According to PBEsol, a 2D sheet of CuSe has an average nearest-neighbor distance of 2.412 Å, a vertical distance between the top and bottom atoms of 3.186 Å, an a of 3.622 Å and an average nearest-neighbor distance at the 8-coordinate Cu site of 2.487 Å.
At the PBEsol level, monoclinic HfZrO4 (space group Pc) (under biaxial strain of -1.5% in the (001) plane) shows a distance from O to its farthest first-shell neighbor of 2.231 Å and a strain perpendicular to the (001) plane of 1.042 %.
According to GW (G₀W₀@PBE), trigonal GaAl3N4 (space group P3m1) (under biaxial strain of -1.5% in the (0001) plane) has a calculated bandgap energy of 4.89 eV. Experiment gives Al0.75Ga0.25N (alloy, wurtzite, P63mc) a band gap of 5.25 eV (film, 300 K, deep-UV photoluminescence).
According to PBE, tetragonal RuCuAl2 (space group P4mm) has a formation enthalpy of -0.48 eV atom⁻¹.
At the r2SCANh level, 4H-ZnS (under biaxial strain of +1.5% in the (0001) plane) shows a calculated bandgap energy of 3.39 eV. In the lab, unstrained ZnS (4H, P63mc) shows a band gap of 3.85 eV.
At the PBEsol level, Al2PAs (space group R3m) (-2.4% biaxial strain in the (0001) plane) shows a calculated bandgap energy of 0.99 eV.
According to r2SCAN, hexagonal CoNi4Cu5 (space group P-6m2) (under biaxial strain of -1.5% in the (0001) plane) (remark: doubtful) has an average DOS within approximately ±0.2 eV of the Fermi level of 1.032 states/eV per atom.
At the PBE level, a 2D sheet of CdSnCl4 shows an E_vac − E_VBM of 6.83 eV.
At the SevenNet-0 (machine-learned potential) level, orthorhombic Mg3Ti2O7 (space group Cmc21) shows a formation enthalpy of -2.89 eV atom⁻¹.
According to PBEsol, hexagonal Ni2Ge (space group P63/mmc) has a formation enthalpy of -0.34 eV atom⁻¹. In experiments on Ni2Ge (Pnma), the formation enthalpy is -26.3 kcal/mol (298 K).
At the LDA level, trigonal Pt4SSe3Te4 (space group P3m1) (uniaxial strain ε = +1% along [0001]) shows a calculated bandgap energy of 0.00 eV.
At the AM05 level, orthorhombic TaNb3As2P2 (space group Pmm2) (uniaxial strain ε = +2.4% along [001]) shows a calculated bandgap energy of 0.00 eV.
At the PET-OMat-S+D3(BJ) (machine-learned potential) level, InGaAs2 (space group P3m1) shows a Voigt–Reuss–Hill shear modulus of 29.43 GPa, a VRH Young's modulus of 76.01 GPa, a second-order elastic constant C11 of 101.5 GPa, a second-order elastic constant C12 of 47.23 GPa, a second-order elastic constant C13 of 30.09 GPa and a second-order elastic constant C33 of 128.8 GPa.
According to PBEsol, monoclinic GeSiN2O (space group Cc) (uniaxial strain ε = +1% along [010]) has a distance from Ge to its farthest first-shell neighbor of 1.836 Å and an average lateral strain of -0.135 %.
At the HSE06 level, hexagonal ZrGeC2 (space group P63mc) (under 6 GPa) shows a calculated lowest direct band-gap energy E_dir of 1.756 eV.
According to MACE-MPA-0 (machine-learned potential), VMo2GeSi5 (space group Cm) has a formation enthalpy of -0.43 eV atom⁻¹.
At the PBEsol level, In2Al3BN6 (space group Cm) shows an atomic volume of 11.1 Å^3/atom.
At the PW91 level, InCu7O4 (space group P2/m) shows an atomic volume of 14.4 Å^3/atom.
At the PBE level, GaBP2 (space group P-4m2) shows a calculated bandgap energy of 0.33 eV.
According to PET-MAD-S 1.6 (machine-learned potential), orthorhombic MgPb2S2Se (space group Immm) has a lowest ω_opt(Γ) (< 0 if imaginary) of 48.79 cm⁻¹.
At the PBEsol level, cubic BaTiO3 (space group Pm-3m) (+0.5% uniaxial strain along [110]) shows a ΔE vs. the undeformed cell of 0.316 meV atom⁻¹ and an axial stress under uniaxial loading (tensile positive) of 1.451 GPa.
According to PBE+D3, cubic Ga3InSb4 (space group P-43m) has an atomic volume of 30.8 Å^3/atom.
According to HSE06@PBE, orthorhombic Sb2Se3 (space group Pnma) (uniaxial strain ε = +3% along [010]) has a calculated bandgap energy of 1.10 eV. As measured, unstrained Sb2Se3 (orthorhombic, Pnma) has a band gap of 1.2 eV.
According to r2SCAN, cubic PbTiS3 (space group Pm-3m) has an atomic volume of 21.6 Å^3/atom.